First-principles data

Formula & Space group & System & Method & Remark & Result & lab value \\
\hline
Ni$_{3}$CuS$_{8}$ & R$\bar{3}$, rhombohedral & neutral v$_{\mathrm{S}}$ (next to 1 Cu, 2 Ni and 1 S), 24-atom cell, from the pure elements & mBEEF & doubtful: it includes the strain energy of another functional's geometry & E$_{f}$ -0.95 eV & - \\
Hf$_{4}$CoAg(110) surface & P4/mmm, tetragonal & 6.7 Å film & HSE06 & - & net spin moment 0.32 Bohr magnetons per atom & - \\
In3GaAl4As8 & Pm & - & vdW-DF2 & - & volume 27.7 A^3/atom & - \\
HInO2 & P213 & - & HISS & - & computed max. energy gap near E$_{F}$ 4.592 eV; computed HOMO-LUMO gap 4.592 eV & HInO2 (phase not stated): band gap = 3.7 eV \\
Mg$_{2}$AlGa$_{3}$O$_{8}$ & Cm, monoclinic & - & GW (G0W0 from HSE06) & - & computed bandgap 5.88 eV & - \\
RhCo(110) surface & I4$_{1}$/amd, tetragonal & 6.4 Å film & PBEsol & - & net spin moment 1.14 Bohr magnetons per atom & - \\
GaAlBAs$_{2}$P & C2, monoclinic & - & vdW-DF2 & doubtful: it includes the strain energy of another functional's geometry & formation enthalpy -0.15 eV/atom & - \\
Mo$_{2}$Ga$_{2}$C & P6$_{3}$/mmc, hexagonal & Li$_{\mathrm{Ga}}$, 1 in 16 & r2SCAN & - & length of lattice vector a 3.040 Å; unit cell dimension c 18.10 Å; doped-site bond distance d$_{avg}$, averaged over the 10 nearest neighbours 2.937 Å; change in average atomic volume 0.493 % & - \\
cubic ZnS & - & Au$_{\mathrm{Zn}}$, 3.7% Au & r2SCAN & - & net spin magnetization integrated over the cell 1 Bohr magnetons; maximum spin magnetic moment on a single atom 0.232 Bohr magnetons & - \\
LaPt$_{4}$Au$_{8}$ & I4/mmm, tetragonal & - & HSE03 & - & N(E) within ~0.4 eV of E$_{F}$ 0.334 states/eV per atom; Hill shear modulus 38.91 GPa; aggregate Young's modulus Y (VRH) 107.0 GPa; C$_{11}$ 237.4 GPa; C$_{12}$ 93.64 GPa; C$_{13}$ 112.4 GPa & - \\
AuBa₂N & R-3m & - & PBEsol & - & C$_{33}$ 81.93 GPa; C$_{44}$ 25.72 GPa; ν (Hill average) 0.312; longitudinal wave velocity of the polycrystalline aggregate 2.983 km/s; transverse sound velocity v$_{t}$ of the polycrystalline aggregate 1.560 km/s; Debye temperature from elastic wave velocities 173.4 K & - \\
Ca$_{3}$PClBr$_{2}$ & P4/mmm, tetragonal & - & PBEsol+D3(BJ) & - & C$_{44}$ 19.08 GPa; ν (Hill average) 0.231; longitudinal wave velocity of the polycrystalline aggregate 5.138 km/s; transverse sound velocity v$_{t}$ of the polycrystalline aggregate 3.039 km/s; Debye temperature from elastic wave velocities 337.1 K & - \\
Ir₂TbGe₂ & P4/nmm & - & PBEsol+SOC & - & net spin moment 1.18 Bohr magnetons per atom & - \\
USb$_{2}$O$_{6}$ & C2/m, monoclinic & - & r²SCAN+rVV10+SOC & - & computed E$_{g}$^dir 1.246 eV & - \\
Ba2CaAu3Sn4 & P-4m2 & neutral Ba interstitial, 30-atom cell, from the pure elements & r2SCAN & - & E$_{f}$ 0.92 eV & - \\
RbSnInCl$_{6}$ & P312, trigonal & - & MS1 & doubtful & directional harmonic mean hole mass ⟨1/m$_{h}$*⟩⁻¹ 7.179 m₀ & - \\
Ge7S3Se2Te2 & Cm & neutral Se-on-Te antisite (site 2 of 2), 42-atom cell & revM06 & doubtful & computed max. energy gap near E$_{F}$ 1.923 eV; computed HOMO-LUMO gap 1.923 eV & - \\
VRu$_{3}$ & Cmcm, orthorhombic & - & HISS & - & computed bandgap 0.00 eV & - \\
Sr$_{3}$NiAg(010) surface & C2/m, monoclinic & 8.2 Å film & PBEsol & doubtful: the cells may differ in a second way, such as a distortion that only some of them made, so their differences needn't come from the stated change & vacuum work function 2.43 eV & - \\
Au4Cu & I4/mmm & (101) surface, 5.7 Å film & r2SCAN & - & computed bandgap 0.00 eV & - \\
Cu$_{2}$MnSiS$_{4}$ & I$\bar{4}$2m, tetragonal & - & HISS & - & directional harmonic mean hole mass ⟨1/m$_{h}$*⟩⁻¹ 0.524 m₀; maximum spin magnetic moment on a single atom 4.432 Bohr magnetons & Cu2MnSiS4 (Pmn21): ordered moment = 4.1 μB (for Mn, give or take 0.1, at 2 K, by neutron diffraction, on a powder) \\
RbLuO$_{2}$(11$\bar{2}$0) surface & P6$_{3}$/mmc, hexagonal & 5.1 Å film & vdW-DF-C09 & - & CBM depth below vacuum 0.97 eV & - \\
WTi$_{2}$SiC$_{4}$(11$\bar{2}$0) surface & P3m1, trigonal & 4.8 Å film & r2SCAN & - & CBM depth below vacuum 3.79 eV & - \\
ZrS$_{2}$ & P6$_{3}$mc, hexagonal & - & PBE0 & - & computed max. energy gap near E$_{F}$ 2.443 eV; computed HOMO-LUMO gap 2.443 eV & ZrS2 (P-3m1): band gap = 1.82 eV \\